Q: What does DFT (PBEsol) give for Co4MnTe6 in R-3 (-2% biaxial strain in the (0001) plane) (remark: not the ground state)?
A: The lattice parameter a is 6.572 Å, the c is 16.12 Å, the ρ is 8.726 g cm⁻³, the mean NN distance is 2.537 Å, the distance from tellurium to the closest atom in its first coordination shell is 2.522 Å and the maximum first-shell Te–neighbour separation r_max is 2.629 Å.

Task: estimate the HSE06 hybrid DFT result for Be3Cd5S7Te in Cm (-3% uniaxial strain along [010]).
Answer: computed minimum direct band gap 2.157 eV, E_strained − E_unstrained 4.794 meV atom⁻¹ and tension-positive uniaxial stress -2.259 GPa

Q: What does HSE06 hybrid DFT give for Au2GaGe2 in Cmc2_1?
A: The DOS within ~0.2 eV of E_F is 0.207 states/eV per atom.

Task: estimate the HSE06 hybrid DFT result for LaNd2OSn in P4/mmm (+2% biaxial strain in the (001) plane) (remark: doubtful: the run may have ended in a false, metastable or unconverged electronic or spin state).
Answer: magnetization M 1.6 μB/atom

Q: What does HSE06 hybrid DFT give for BaSb in C2/m (remark: doubtful: it includes the strain energy of another functional's geometry)?
A: The energy relative to the P-62m phase is 63.43 meV atom⁻¹.

Q: What does HSE06 hybrid DFT give for AuCd2InSe4 in Cm?
A: The computed band gap is 0.3 eV.

Q: What does EAM (force field) give for Mo8W in I4/mmm?
A: The bulk modulus is 274 GPa.

In the lab, unstrained Cu3Pd (Pm-3m) shows a volume of 12.56 Å³/atom (diffraction).
Task: estimate the HSE06 hybrid DFT result for L12 Cu3Pd (-2% uniaxial strain along [111]).
Answer: cell volume per atom 13 Å3/atom

Q: What does HSE06 hybrid DFT give for Cs2TaOI5 in I4mm?
A: The cell volume per atom is 45 Å3/atom.

Q: What does B3LYP give for SnGeSSe in P21/m (-1% biaxial strain in the (001) plane)?
A: The computed band gap is 1.8 eV.

Task: estimate the DFT-LDA result for BiRbZn in P4/nmm (on the lattice of KZnBi).
Answer: DOS within ~0.2 eV of E_F 0.097 states/eV per atom

Q: What does DFT (PBEsol) give for Co3FeV2 in C2 (+1.5% biaxial strain in the (001) plane)?
A: The magnetization M is 0.6 μB/atom.

Q: What does r2SCAN meta-GGA give for Ga3SbSe4Te2 in Cm?
A: The computed band gap is 0.9 eV.

Q: What does WC give for MoRu3Ti4 in P4/mmm (remark: doubtful: it includes the strain energy of another functional's geometry)?
A: The ΔE_f is -0.6 eV atom⁻¹.

Task: estimate the HSE06 hybrid DFT result for ordered Sn0.5Si0.5P in I-42d.
Answer: cell volume per atom 21 Å3/atom

Q: What does DFT (PBEsol) give for HgMgO4Zn2 in I-42m?
A: The ΔE_f is -1.4 eV atom⁻¹.